## ordered CdSe0.5Te0.5(11-20) surface (P3m1, trigonal), 6.7 Å thick film
DFT-PBEsol results
computed direct band gap: 1.727 eV

## γ-aluminium hydride(010) surface, 11.1 Å thick film
HSE06@PBE results
computed direct band gap: 4.009 eV
measured: bulk AlH3 (R-3c): optical gap 3.72 eV (powder, UV-vis diffuse reflectance absorption edge)

## CuPt-type In0.5Al0.5P
HSE06@PBE results
computed direct band gap: 2.173 eV
measured: In0.5Al0.5P (alloy, F-43m): smallest direct gap 2.61 eV (film, 6e+17 carriers per cm³, p-type cladding layer in laser structure, photoreflectance)

## Hf2O6PbSr(100) surface (I-42m, tetragonal), 8.6 Å thick film
DFT-PBEsol results
computed direct band gap: 2.916 eV

## AgBiS2 (R-3m), (11-20) surface, 4.0 Å film
DFT (LDA) results
computed direct band gap: 1.165 eV

## BiSbTe3 (P2/m, monoclinic), two-dimensional structure, 2L
optB88-vdW results
computed direct band gap: 0.550 eV

## ordered LiCl0.5Br0.5(110) surface (P4/mmm, tetragonal), 16.0 Å thick film
HSE06@PBE results
computed direct band gap: 6.508 eV

## rock-salt barium sulphide(110) surface, 11.2 Å thick film
GLLB-SC results
computed direct band gap: 4.077 eV
measured: bulk BaS (NaCl type, Fm-3m): smallest direct gap 3.94 eV (single crystal, 2 K, direct gap at X point)